Simulation summary

| Crystal | Space group | Case | Theory | Remark | Incompressibility [GPa] | expt. |
|---|---|---|---|---|---|---|
| Fe6Cu3PdMn2 | P4/mmm | - | PET-OMat-S (machine-learned potential) | - | 146 | - |
| BaAg2 | Cmmm | - | GGA-PBEsol | - | 42 | - |
| CuCo<sub>3</sub>O | No. 221 | - | PET-OMat-S (machine-learned potential) | - | 82 | - |
| B1 NpTe | - | - | DFT-LDA | - | 74 | bulk modulus = 62 GPa |
| Ba3ZnAlSn2 | Imm2 | - | PET-MAD-S 1.6 (machine-learned potential) | - | 32 | - |
| SnCdLi<sub>2</sub> | No. 225 | using the Li<sub>2</sub>CdGe cell parameters | SevenNet-0 (machine-learned potential) | - | 60 | - |
| V<sub>2</sub>Ba<sub>3</sub>O<sub>7</sub> | No. 139 | - | PET-OMat-S (machine-learned potential) | - | 99 | - |
| GeSeS | P2/m | - | MACE-MPA-0 (machine-learned potential) | - | 55 | - |
| MnCoNbSi2 | I-4m2 | - | MACE-MPA-0 (machine-learned potential) | not the ground state | 188 | - |
| CoMn<sub>5</sub>Si<sub>6</sub> | No. 71 | - | SevenNet-0 (machine-learned potential) | not the ground state | 204 | - |
| Cu<sub>4</sub>P<sub>6</sub>N<sub>12</sub>O | No. 217 | - | PET-OMat-S (machine-learned potential) | - | 143 | - |
| AlIn<sub>2</sub>SbAs<sub>2</sub> | No. 44 | - | PET-OMat-S (machine-learned potential) | - | 49 | - |
| CsCl-type LaIn | No. 221 | using the MgLa cell parameters | r²SCAN | - | 49 | - |
| La<sub>2</sub>ZnMgGe<sub>2</sub> | No. 71 | using the MgZnLa<sub>2</sub>Sn<sub>2</sub> cell parameters | GGA-PBEsol | - | 35 | - |
| Pt<sub>3</sub>V<sub>2</sub> | No. 63 | using the V<sub>2</sub>Ni<sub>3</sub> cell parameters | PET-OMat-S (machine-learned potential) | - | 658 | - |
| In<sub>2</sub>HgS<sub>4</sub> | No. 82 | - | PBEsol+D3 | - | 39 | - |